{"compound": "Ni2PdCo3Fe2", "space_group": "Pmm2", "system": "+3.6% [001]/[010] shear strain", "method": "EAM (force field)", "strain energy per atom [meV atom⁻¹]": 4.600, "σ_shear [GPa]": 3.495}
{"compound": "cesium hexabromoplatinate (Cs2PtBr6)", "space_group": "Fm-3m", "method": "GW (G0W0 from PBEsol)", "calculated band gap [eV]": 3.5, "measured": "optical gap = 1.88 eV (powder)"}
{"compound": "HgK2O2", "space_group": "I4/mmm", "system": "ε = +1% along [110], all other strain components zero", "method": "GGA-PBEsol", "mean nearest-neighbour (NN) spacing [Å]": 2.240, "shortest O–neighbor distance in the first coordination shell [Å]": 1.981, "distance from O to its farthest first-shell neighbor [Å]": 1.981}
{"compound": "AlZn2LaAs", "space_group": "P4/nmm", "system": "same cell size and shape as LaZn2InAs", "method": "WC", "calculated band gap [eV]": 0.0}